Computed values

Crystal; Space group; System; Theory; Volume [Å^3/atom]; measured
Bi2O2Se; I4/mmm; -; r2SCAN meta-GGA; 18.6; volume 18.49 Å³/atom (diffraction)
rhombohedral PtZr2S3Se3; #146; -; rev-vdW-DF2; 22.8; -
tetragonal BiFeO3; -; -1.2% strain applied along the [110] axis; r2SCAN+rVV10; 12.9; unstrained BiFeO3 (R3c): volume 12.47 Å³/atom (295 K, diffraction)
monoclinic C4O2S4; #14; at a pressure of 1.5 GPa; PET-OMat-S+D3(BJ) (machine-learned potential); 15.6; C4O2S4 (P21/c) at ambient pressure: volume 17.27 Å³/atom (293 K, diffraction)
tetragonal MgSc2SnO; #123; -; DFT (PBEsol); 18.8; -
hexagonal NbW3S2Se6; #187; -; GFN1-xTB (tight binding); 18.1; -
monoclinic Rb2K2AgAuSb2; #6; -; PET-MAD-S 1.6 (machine-learned potential); 35.9; -
orthorhombic Au3NbS2Se2; #35; -; r2SCAN meta-GGA; 26.7; -